{"compound": "ordered Hf0.5Zr0.5O2", "space_group": "P21/c, No. 14", "method": "G0W0 with the Bethe-Salpeter equation (from r2SCAN)", "theoretical optical gap E_opt from G_0W_0 plus the Bethe-Salpeter equation [eV]": 5.43, "lowest G₀W₀-BSE excitation energy at Q = 0 [eV]": 5.43, "theoretical exciton binding energy included in the optical gap [eV]": 0.47}
{"compound": "ZnBe3Se4", "space_group": "P-43m, No. 215", "method": "G0W0 with the Wannier-Mott model (from r2SCAN)", "remark": "with the binding by the Wannier-Mott model", "theoretical optical gap E_opt from G_0W_0 plus the Bethe-Salpeter equation [eV]": 4.14, "lowest G₀W₀-BSE excitation energy at Q = 0 [eV]": 4.14}
{"compound": "Zn3TeS2", "space_group": "Cc", "method": "G0W0 with the Wannier-Mott model (from r2SCAN)", "remark": "with the binding by the Wannier-Mott model", "theoretical optical gap E_opt from G_0W_0 plus the Bethe-Salpeter equation [eV]": 2.77, "lowest G₀W₀-BSE excitation energy at Q = 0 [eV]": 2.77}
{"compound": "P2Cl4", "space_group": "P21/c", "method": "G0W0 with the Bethe-Salpeter equation (from r2SCAN)", "theoretical optical gap E_opt from G_0W_0 plus the Bethe-Salpeter equation [eV]": 3.03, "lowest G₀W₀-BSE excitation energy at Q = 0 [eV]": 3.03, "theoretical exciton binding energy included in the optical gap [eV]": 0.98}
{"compound": "Sc2ZrWO8", "space_group": "I-4, No. 82", "method": "G0W0 with the Bethe-Salpeter equation (from r2SCAN)", "remark": "estimated for the indirect exciton, with the direct one at 4.05 eV", "theoretical optical gap E_opt from G_0W_0 plus the Bethe-Salpeter equation [eV]": 3.93}
{"compound": "NaTlS3", "space_group": "Cm, No. 8", "method": "G0W0 with the Bethe-Salpeter equation (from r2SCAN)", "remark": "estimated for the indirect exciton, with the direct one at 2.21 eV", "theoretical optical gap E_opt from G_0W_0 plus the Bethe-Salpeter equation [eV]": 2.00}
{"compound": "La2MgSnO6", "space_group": "P21/c, No. 14", "method": "G0W0 with the Bethe-Salpeter equation (from r2SCAN)", "remark": "estimated for the indirect exciton, with the direct one at 6.28 eV", "theoretical optical gap E_opt from G_0W_0 plus the Bethe-Salpeter equation [eV]": 6.02}
{"compound": "Mg2HgZnSe4", "space_group": "I-42m, No. 121", "method": "G0W0 with the Wannier-Mott model (from r2SCAN)", "remark": "with the binding by the Wannier-Mott model", "theoretical optical gap E_opt from G_0W_0 plus the Bethe-Salpeter equation [eV]": 2.51, "lowest G₀W₀-BSE excitation energy at Q = 0 [eV]": 2.51}
{"compound": "MgAl2GeN4", "space_group": "Pmn21", "method": "G0W0 with the Wannier-Mott model (from r2SCAN)", "remark": "with the binding by the Wannier-Mott model", "theoretical optical gap E_opt from G_0W_0 plus the Bethe-Salpeter equation [eV]": 5.37, "lowest G₀W₀-BSE excitation energy at Q = 0 [eV]": 5.37}
{"compound": "SrAlSiN3", "space_group": "P21, No. 4", "method": "G0W0 with the Bethe-Salpeter equation (from r2SCAN)", "theoretical optical gap E_opt from G_0W_0 plus the Bethe-Salpeter equation [eV]": 4.90, "lowest G₀W₀-BSE excitation energy at Q = 0 [eV]": 4.95, "theoretical exciton binding energy included in the optical gap [eV]": 0.46}
{"compound": "Zn3BeTe4", "space_group": "P-43m, No. 215", "method": "G0W0 with the Wannier-Mott model (from r2SCAN)", "remark": "with the binding by the Wannier-Mott model", "theoretical optical gap E_opt from G_0W_0 plus the Bethe-Salpeter equation [eV]": 3.12, "lowest G₀W₀-BSE excitation energy at Q = 0 [eV]": 3.12}
{"compound": "Ba2SrThTe7", "space_group": "Imm2, No. 44", "method": "G0W0 with the Wannier-Mott model (from r2SCAN)", "remark": "with the binding by the Wannier-Mott model", "theoretical optical gap E_opt from G_0W_0 plus the Bethe-Salpeter equation [eV]": 1.04}
{"compound": "YScO3", "space_group": "Pnma", "method": "G0W0 with the Bethe-Salpeter equation (from r2SCAN)", "theoretical optical gap E_opt from G_0W_0 plus the Bethe-Salpeter equation [eV]": 6.37, "lowest G₀W₀-BSE excitation energy at Q = 0 [eV]": 6.41, "theoretical exciton binding energy included in the optical gap [eV]": 0.75, "experiment": "YScO3 (amorphous): band gap 6.0 eV (film)"}
{"compound": "Cs2HfO3", "space_group": "Cmcm, No. 63", "method": "G0W0 with the Bethe-Salpeter equation (from r2SCAN)", "theoretical optical gap E_opt from G_0W_0 plus the Bethe-Salpeter equation [eV]": 5.36, "lowest G₀W₀-BSE excitation energy at Q = 0 [eV]": 5.38, "theoretical exciton binding energy included in the optical gap [eV]": 0.80}
{"compound": "C14H12O3N4", "space_group": "P21, No. 4", "method": "G0W0 with the Bethe-Salpeter equation (from r2SCAN)", "remark": "estimated for the indirect exciton, with the direct one at 2.58 eV", "theoretical optical gap E_opt from G_0W_0 plus the Bethe-Salpeter equation [eV]": 2.44}
{"compound": "La2Te2S", "space_group": "Cmc21", "method": "G0W0 with the Wannier-Mott model (from r2SCAN)", "remark": "with the binding by the Wannier-Mott model", "theoretical optical gap E_opt from G_0W_0 plus the Bethe-Salpeter equation [eV]": 2.22, "lowest G₀W₀-BSE excitation energy at Q = 0 [eV]": 2.25}
{"compound": "aluminum tetraoxycarbide", "space_group": "Cmc21, No. 36", "method": "G0W0 with the Bethe-Salpeter equation (from r2SCAN)", "remark": "estimated for the indirect exciton, with the direct one at 5.82 eV", "theoretical optical gap E_opt from G_0W_0 plus the Bethe-Salpeter equation [eV]": 5.68}
{"compound": "cation-ordered wurtzite Zn3WN4", "method": "G0W0 with the Bethe-Salpeter equation (from r2SCAN)", "remark": "estimated for the indirect exciton, with the direct one at 3.75 eV", "theoretical optical gap E_opt from G_0W_0 plus the Bethe-Salpeter equation [eV]": 3.50, "experiment": "band gap 4.0 eV (powder, diffuse reflectance)"}
{"compound": "K2Mg2Si2O7", "space_group": "P-31m, No. 162", "method": "G0W0 with the Bethe-Salpeter equation (from r2SCAN)", "theoretical optical gap E_opt from G_0W_0 plus the Bethe-Salpeter equation [eV]": 7.98, "lowest G₀W₀-BSE excitation energy at Q = 0 [eV]": 7.98, "theoretical exciton binding energy included in the optical gap [eV]": 0.69}